Simulation summary

| Formula | Symmetry | Case | Theory | Remark | Result | lab value |
|---|---|---|---|---|---|---|
| hexagonal CLi$_{6}$Se | P$\bar{6}$m2 | pressure: 3 GPa | r2SCAN | - | average DOS within approximately ±0.2 eV of the Fermi level 0.086 states/eV per atom | - |
| hexagonal CuPt | P$\bar{6}$m2 | - | r2SCAN | - | volume 13.8 Å^3/atom | - |
| low-temperature 4H-MnO$_{3}$Sr | - | +1.5% (001) biaxial strain | PBEsol | not the ground state | unit-cell edge length a 5.518 angstrom; b lattice parameter 9.516 angstrom; c-axis lattice parameter 9.004 angstrom; mass density 5.354 g cm⁻³; average nearest-neighbor distance 1.999 angstrom; shortest bond length from O to its first coordination sphere 1.854 angstrom | MnO3Sr (4-layer polytype, C2221): a = 5.444, b = 9.421, c = 9.063 Å (powder, 100 K, combined neutron and synchrotron X-ray Rietveld refinement, on the paper's own axes) |
| rhombohedral FePt$_{3}$Zr$_{2}$ | R$\bar{3}$m | +3.6% [0001]/[1$\bar{1}$00] shear strain | EAM (force field) | - | strain energy per atom 3.451 meV per atom; shearing stress 1.813 GPa | - |
| In3Ga2AlSb6 | C222 | - | r2SCAN | - | lowest Γ-point phonon frequency excluding acoustic modes (imaginary reported as negative) 47.15 cm^-1 | - |
| rhombohedral BHf$_{2}$Ir$_{3}$Li$_{3}$ | R3m | - | PBEsol | - | volume 13.5 Å^3/atom | - |
| CdGeSb2Te5 | P3m1 | -1% biaxial strain in the (0001) plane | rev-vdW-DF2 | - | unit-cell edge length a 4.277 angstrom; c-axis lattice parameter 17.07 angstrom; mass density 6.549 g cm⁻³; average nearest-neighbor distance 3.006 angstrom; shortest bond length from Cd to its first coordination sphere 3.015 angstrom; longest center-to-vertex distance in the Cd coordination polyhedron 3.028 angstrom | - |
| InGaSe2 | R3m | - | PBE+D3(BJ) | - | volume 26.7 Å^3/atom | - |